Calculated properties

Calculations on ordered Ge1.5Sn1.5N4 in P-6, hexagonal with PET-MAD-S 1.6 (machine-learned potential) yield a cell volume per atom of 14.3 Å³ per atom.

With SevenNet-l3i5 (machine-learned potential), we obtain for FeNiPt in P3m1, trigonal ((0001) in-plane biaxial strain of +3%) a cell volume per atom of 13.1 Å³ per atom.

With PBE+D3, we obtain for ordered Cd0.5Zn0.5Te in P3m1, trigonal a cell volume per atom of 31.8 Å³ per atom.

With DFT-PBE, we obtain for ordered HgTe0.25Se0.75 in P-43m, cubic a cell volume per atom of 32.3 Å³ per atom.

Calculations on B2 WMo in Pm-3m with DFT-r2SCAN yield a cell volume per atom of 15.8 Å³ per atom.

Calculations on CHfN5V5 in P3m1, trigonal ((0001) in-plane biaxial strain of -2.4%) with DFT-PBE yield a cell volume per atom of 9.1 Å³ per atom.

Calculations on Cd2SeTe4Zn3 in R3m, rhombohedral (at 1.5 GPa) with Stillinger-Weber (force field) yield a cell volume per atom of 28.5 Å³ per atom.

Calculations on Cr6GaSn5Zr in P-6m2, hexagonal with DFT-PBE yield a cell volume per atom of 16.7 Å³ per atom.

Calculations on HfSiO4 (hafnium silicate) in F-43m, cubic ((001) in-plane biaxial strain of -1.6%) with DFT-PBE yield a cell volume per atom of 23.2 Å³ per atom. Experimentally, unstrained HfSiO4 (I41/amd) has a volume of 10.73 Å³/atom (diffraction).

With DFT-PBEsol, we obtain for ordered SnS1.25Se0.75 in Cm, monoclinic a cell volume per atom of 24.4 Å³ per atom.

Calculations on PtRu4 in P-3m1, trigonal ((0001) in-plane biaxial strain of -3%) with DFT-r2SCAN yield a cell volume per atom of 13.4 Å³ per atom.

With RPBE, we obtain for face-centered cubic aluminum a cell volume per atom of 16.4 Å³ per atom. In the lab, it shows a volume of 16.60 Å³/atom (diffraction).

With DFT-PBE, we obtain for AlN4Sc2Y in I4/mmm, tetragonal (uniaxial strain ε = -3.6% along [001]) a cell volume per atom of 11.6 Å³ per atom.

Calculations on BaHg in Pm-3m, cubic ((001) in-plane biaxial strain of +1%) with optB86b-vdW yield a cell volume per atom of 35.2 Å³ per atom.

With LAK, we obtain for β-tin in I41/amd, tetragonal a cell volume per atom of 30.0 Å³ per atom. When it is measured, the volume is 27.06 Å³/atom (298 K, diffraction).

With MACE-MPA-0 (machine-learned potential), we obtain for WN (tungsten mononitride) in P63/mmc, hexagonal a cell volume per atom of 9.9 Å³ per atom. When WN (P-6m2) is measured, the volume is 10.23 Å³/atom (diffraction).

Calculations on In2B2N3P in Pmm2 (at 2 GPa) with rev-vdW-DF2 yield a cell volume per atom of 13.7 Å³ per atom.

With DFT (LDA), we obtain for BaFe2S4 in I4/m (-1% uniaxial strain along [001]) a cell volume per atom of 18.6 Å³ per atom.

Calculations on S2Se3Te3Zn8 in Pm, monoclinic with CHGNet 0.3.0+D3(BJ) (machine-learned potential) yield a cell volume per atom of 23.7 Å³ per atom.

Calculations on SSe2TeZn4 in Pmm2, orthorhombic with PW91 yield a cell volume per atom of 24.7 Å³ per atom.

With rVV10, we obtain for Li5O5Ta in C2/m, monoclinic (uniaxial strain ε = -0.75% along [100]) a cell volume per atom of 9.9 Å³ per atom.

Calculations on defect chalcopyrite cadmium indium telluride in I-4, tetragonal with SevenNet-l3i5 (machine-learned potential) yield a cell volume per atom of 37.4 Å³ per atom. Experimentally, it has a volume of 34.10 Å³/atom (diffraction).

With rigid-ion Morse (force field), we obtain for hexagonal BaTiO3 in P63/mmc (+1% uniaxial strain along [1-100]) a cell volume per atom of 13.4 Å³ per atom. Measurements on unstrained BaTiO3 (P63/mmc) find a volume of 13.21 Å³/atom (296 K, diffraction).

Calculations on Cu (copper) in Fm-3m, cubic with DFT-PBEsol yield a cell volume per atom of 11.4 Å³ per atom. Measurements on it find a volume of 11.58 Å³/atom (diffraction).

Calculations on K2O6TaV in Amm2, orthorhombic with DFT-PBEsol yield a cell volume per atom of 12.3 Å³ per atom.

With MACE-MPA-0 (machine-learned potential), we obtain for Pt2Si (diplatinum silicide) in P63/mmc, hexagonal (at 10 GPa) (remark: doubtful: it relaxed to a cell whose proportions differ from the given one's by over 8%) a cell volume per atom of 14.2 Å³ per atom. As measured, Pt2Si (I4/mmm) at ambient pressure has a volume of 15.49 Å³/atom (diffraction).

Calculations on Ag2Sc in I4/mmm, tetragonal with DFT-PBEsol yield a cell volume per atom of 18.0 Å³ per atom.

Calculations on Al2NiRu in P4/mmm, tetragonal (uniaxial strain ε = +1.6% along [001]) with RPBE yield a cell volume per atom of 13.3 Å³ per atom.

Calculations on BaMn2O6Sr in P-6m2, hexagonal (magnetic ordering: ferromagnetic) with DFT-PBE yield a cell volume per atom of 13.5 Å³ per atom.

Calculations on Ga5InN6 in Cm, monoclinic with PET-OMAD-S (machine-learned potential) yield a cell volume per atom of 12.0 Å³ per atom.

Calculations on ordered AlP0.5As0.5 in Pm, monoclinic with GFN1-xTB (tight binding) yield a cell volume per atom of 21.5 Å³ per atom.

Calculations on MgPPd5 in P4/mmm, tetragonal with PET-OMat-S (machine-learned potential) yield a cell volume per atom of 15.4 Å³ per atom.